DFT results

When Ba3Ho2P4S16 (space group Pbcn, No. 60) is calculated with optB86b-vdW, the lattice constant a is 19.012 Å, the lattice constant b is 10.210 Å and the lattice constant c is 12.563 Å. Measurements on it find a = 19.088, b = 10.248, c = 12.565 Å (293 K, diffraction, on the paper's own axes).
When FeTe2O5Br (space group P2_1/c, No. 14) is calculated with BLYP (remark: it relaxed far from the starting structure), the spin moment of Fe is 3.64 μB. Measurements on FeTe2O5Br (P21/c) find an ordered moment of 4.02 μB (single crystal, for Fe, amplitude of incommensurate modulated moment, combined 1.8 K and 5 K data, neutron diffraction).
When the strontium gallium oxide SrGa2O4 (space group P2_1/c, No. 14) is calculated with revPBE+D3, the electronic permittivity is 3.39.
We ran r2SCAN0 on the iron arsenide Fe2As (space group P4/nmm, No. 129) and found that its lattice constant a is 3.685 Å and its lattice constant c is 6.522 Å. Measurements on it find a = 3.63, c = 5.98 Å (C38).
When cubic Laves phase NbCr2 is calculated with rev-vdW-DF2, the lattice constant a is 6.906 Å. Measurements on it find a = 6.95 Å (MgCu2 type).
When langasite-type Ca3Ga3TaSi2O14 is calculated with vdW-DF3-opt2, the formation energy is -2.83 eV/atom.
We ran revTPSS on delta-MoN (space group P6_3mc, No. 186) and found that its lattice constant a is 5.699 Å and its lattice constant c is 5.668 Å. Experimentally, MoN (P63mc) has a = 5.725, c = 5.608 Å (hexagonal, N superlattice).
When PrScO3 (space group Pnma) is calculated with revPBE+D3, the static dielectric constant is 25.6. Measurements on PrScO3 (Pnma) find a static permittivity of 29 (film, along b, microwave microscopy).
We ran r2SCAN+D3 on Pb (space group Fm-3m, No. 225) and found that its lattice constant a is 4.959 Å. As measured, it has a = 4.95 Å (fcc (A1), 293 K, 99.99% purity, X-ray diffraction).
We ran r2SCANh on beta-SrCN2 and found that its lattice constant a is 3.971 Å and its lattice constant c is 15.070 Å. Measurements on it find a = 3.973, c = 15.028 Å (293 K, diffraction).
When the lanthanum nickel carbide LaNiC2 (space group Amm2, No. 38) is calculated with vdW-DF3-opt2, the volume is 13.7 Å³/atom.
When rock-salt SnTe (space group Fm-3m) is calculated with PBE (remark: negative for an imaginary frequency, so the structure is unstable in this method), the TO phonon at Γ is -29.0 cm⁻¹. Experiment gives it a zone-centre TO phonon of 3.2 meV (rock salt, 4 K).
When eulytine (Bi4Si3O12) is calculated with vdW-DF2, the elastic constant C33 is 129 GPa, the elastic constant C44 is 45.5 GPa and the elastic constant C66 is 45.5 GPa.
We ran RPBE on FeB-type TiSi (space group Pnma, No. 62) and found that its lattice constant a is 6.586 Å, its lattice constant b is 3.670 Å and its lattice constant c is 5.041 Å. When TiSi (Pnma) is measured, a = 6.55, b = 3.64, c = 4.99 Å (published cell of synthetic TiSi, on the paper's own axes).
We ran r2SCAN on zinc-blende CdTe (space group F-43m) and found that its elastic constant C33 is 51.5 GPa, its elastic constant C44 is 19.8 GPa and its elastic constant C66 is 19.8 GPa. As measured, CdTe (F-43m) has a C44 of 19.9 GPa (cubic, single crystal).
We ran PET-OMat (a learned potential that was trained on PBE), at its own relaxed structure and not DFT's on the potassium sulfide K2S (space group Fm-3m, No. 225) and found that its formation energy is -1.06 eV/atom. As measured, it has a formation enthalpy of -380.7 kJ/mol (298 K).
We ran OFR2 on NbFeSb half-Heusler and found that its elastic constant C33 is 338 GPa, its elastic constant C44 is 71.6 GPa and its elastic constant C66 is 71.6 GPa.
We ran r2SCAN on CrF3 (space group R-3c) and found that its lattice constant a is 4.947 Å and its lattice constant c is 13.251 Å. In experiments on it, a = 4.989, c = 13.219 Å (VF3 type).
We ran r2SCAN0 on the Zr-Ga compound Zr2Ga (space group I4/mcm, No. 140) and found that its volume is 20.3 Å³/atom. When Zr2Ga (I4/mcm) is measured, the volume is 20.39 Å³/atom (diffraction).
When the titanium bromide TiBr2 (space group P-3m1, No. 164) is calculated with r2SCANh, the spin moment of Ti is 1.59 μB.
We ran BLYP on alpha-P4S3 (space group Pnma, No. 62) (remark: it relaxed far from the starting structure) and found that its calculated least direct gap is 3.09 eV.
We ran r2SCANh on scacchite (MnCl2) and found that its formation energy is -1.73 eV/atom. In the lab, it shows a formation enthalpy of -481.3 kJ/mol (scacchite, 298.15 K).
We ran LAK on LuMnO3 (space group P63cm) and found that its spin moment of Mn is 3.25 μB. Experimentally, it has an ordered moment of 3.3 μB (for Mn, 10 K, neutron powder diffraction).
We ran vdW-DF-cx on Ti2Ga (space group P63/mmc) and found that its spin moment of Ti is 0.00 μB.